Computed values

Compound & Symmetry & Theory & Remark & Result & measured \\
\hline
NiF (nickel(I) fluoride) & Cmmm & r2SCAN+U & - & largest atomic magnetic moment 1.07 Bohr magnetons; saturation magnetization 0.00 T; ferromagnetic stabilization energy relative to the lowest competing magnetic order -34 meV per magnetic atom & - \\
CoVO$_3$ & P$\bar{1}$ & r2SCAN+U & - & largest atomic magnetic moment 2.53 Bohr magnetons; saturation magnetization 0.00 T; ferromagnetic stabilization energy relative to the lowest competing magnetic order -24 meV per magnetic atom & - \\
NiZrN & P4/nmm & DFT (r2SCAN) & - & largest atomic magnetic moment 0.45 Bohr magnetons; saturation magnetization 0.00 T; unsigned degree of spin polarisation at E$_F$ 0.0 %; ferromagnetic stabilization energy relative to the lowest competing magnetic order -11 meV per magnetic atom & - \\
Sc$_3$Zr$_3$CuPb$_2$ & P$\bar{6}$2m & DFT (PBE) & - & largest atomic magnetic moment 0.03 Bohr magnetons; saturation magnetization 0.02 T; unsigned degree of spin polarisation at E$_F$ 1 % & - \\
TlCrSnS$_4$ & Pm & r2SCAN+rVV10 & - & largest atomic magnetic moment 2.75 Bohr magnetons; saturation magnetization 0.00 T; ferromagnetic stabilization energy relative to the lowest competing magnetic order -20 meV per magnetic atom & - \\
YbRu$_2$SiP & I4mm & DFT (r2SCAN) & the magnetic order is undecided & largest atomic magnetic moment 0.30 Bohr magnetons; saturation magnetization 0.04 T; unsigned degree of spin polarisation at E$_F$ 51 %; ferromagnetic stabilization energy relative to the lowest competing magnetic order 2 meV per magnetic atom & - \\
V6Si5 & Ibam & DFT (r2SCAN) & - & largest atomic magnetic moment 0.90 Bohr magnetons; saturation magnetization 0.11 T; unsigned degree of spin polarisation at E$_F$ 16 %; ferromagnetic stabilization energy relative to the lowest competing magnetic order 12 meV per magnetic atom & - \\
RbBa3S4 & Pm-3m & DFT (r2SCAN) & - & largest atomic magnetic moment 0.29 Bohr magnetons; saturation magnetization 0.04 T; unsigned degree of spin polarisation at E$_F$ 98 %; ferromagnetic stabilization energy relative to the lowest competing magnetic order 7 meV per magnetic atom & - \\
Sr$_2$Cu$_2$CoO$_2$Se$_2$ & I4/mmm & DFT (r2SCAN) & - & largest atomic magnetic moment 2.39 Bohr magnetons; saturation magnetization 0.00 T & - \\
BaPaO3 & Pm-3m & DFT (r2SCAN) & - & largest atomic magnetic moment 0.73 Bohr magnetons; saturation magnetization 0.00 T; ferromagnetic stabilization energy relative to the lowest competing magnetic order -4 meV per magnetic atom & - \\
MnFe4CoSi2 & R3m & DFT (r2SCAN) & - & largest atomic magnetic moment 2.86 Bohr magnetons; saturation magnetization 1.58 T; unsigned degree of spin polarisation at E$_F$ 5 %; ferromagnetic stabilization energy relative to the lowest competing magnetic order 17 meV per magnetic atom & - \\
PaNiSn & Pnma & DFT (r2SCAN) & - & largest atomic magnetic moment 0.83 Bohr magnetons; saturation magnetization 0.00 T; ferromagnetic stabilization energy relative to the lowest competing magnetic order -21 meV per magnetic atom & - \\
CaTi2O4-type magnesium chromite & - & r2SCAN+U & - & largest atomic magnetic moment 2.38 Bohr magnetons; saturation magnetization 0.00 T; ferromagnetic stabilization energy relative to the lowest competing magnetic order -61 meV per magnetic atom & MgCr2O4 (I41/amd): ordered moment = 1.63 μB (for Cr, neutron powder diffraction) \\
Mn$_2$O$_3$ (manganic oxide) & R$\bar{3}$ & r2SCAN+U & - & largest atomic magnetic moment 4.06 Bohr magnetons; saturation magnetization 0.00 T; ferromagnetic stabilization energy relative to the lowest competing magnetic order -18 meV per magnetic atom & Mn2O3 (Pbca): ordered moment = 3.1 μB (for Mn, 2 K, neutron powder diffraction) \\
2H-niobium(IV) selenide & - & DFT (r2SCAN) & the magnetic order is undecided & largest atomic magnetic moment 0.56 Bohr magnetons; saturation magnetization 0.15 T; unsigned degree of spin polarisation at E$_F$ 64 %; ferromagnetic stabilization energy relative to the lowest competing magnetic order 1 meV per magnetic atom & - \\
SrFeAsH & P4/nmm & DFT (r2SCAN) & - & largest atomic magnetic moment 2.92 Bohr magnetons; saturation magnetization 0.00 T; ferromagnetic stabilization energy relative to the lowest competing magnetic order -322 meV per magnetic atom & - \\
BaEu2SiO5 & I4/mcm & DFT (r2SCAN) & - & largest atomic magnetic moment 6.74 Bohr magnetons; saturation magnetization 1.24 T; ferromagnetic stabilization energy relative to the lowest competing magnetic order 2 meV per magnetic atom & - \\
MoFeGa6 & Pmn21 & DFT (r2SCAN) & - & largest atomic magnetic moment 1.89 Bohr magnetons; saturation magnetization 0.00 T; unsigned degree of spin polarisation at E$_F$ 0.0 %; ferromagnetic stabilization energy relative to the lowest competing magnetic order -5 meV per magnetic atom & - \\
URuGe & Pnma & DFT (r2SCAN) & - & largest atomic magnetic moment 1.65 Bohr magnetons; saturation magnetization 0.00 T; unsigned degree of spin polarisation at E$_F$ 0.0 %; ferromagnetic stabilization energy relative to the lowest competing magnetic order -7 meV per magnetic atom & - \\
Mn$_2$ZnAs$_2$ & C2/m & r2SCAN+rVV10 & - & largest atomic magnetic moment 4.00 Bohr magnetons; saturation magnetization 0.00 T; ferromagnetic stabilization energy relative to the lowest competing magnetic order -256 meV per magnetic atom & - \\
CaSmNiO$_4$ & I4mm & DFT (r2SCAN) & 4f moments left out; the magnetic order is undecided & largest atomic magnetic moment 0.95 Bohr magnetons; saturation magnetization 0.14 T; unsigned degree of spin polarisation at E$_F$ 100 %; ferromagnetic stabilization energy relative to the lowest competing magnetic order -2 meV per magnetic atom & - \\
SrOs2O6 & C2/m & DFT (r2SCAN) & - & largest atomic magnetic moment 0.82 Bohr magnetons; saturation magnetization 0.00 T; ferromagnetic stabilization energy relative to the lowest competing magnetic order -160 meV per magnetic atom & - \\
NaVF$_3$ & Pnma & r2SCAN+U & - & largest atomic magnetic moment 2.27 Bohr magnetons; saturation magnetization 0.00 T; ferromagnetic stabilization energy relative to the lowest competing magnetic order -4 meV per magnetic atom & - \\
WCrCo$_2$B$_2$ & Pmn2$_1$ & DFT (r2SCAN) & - & largest atomic magnetic moment 1.89 Bohr magnetons; saturation magnetization 0.00 T; unsigned degree of spin polarisation at E$_F$ 0.0 %; ferromagnetic stabilization energy relative to the lowest competing magnetic order -72 meV per magnetic atom & - \\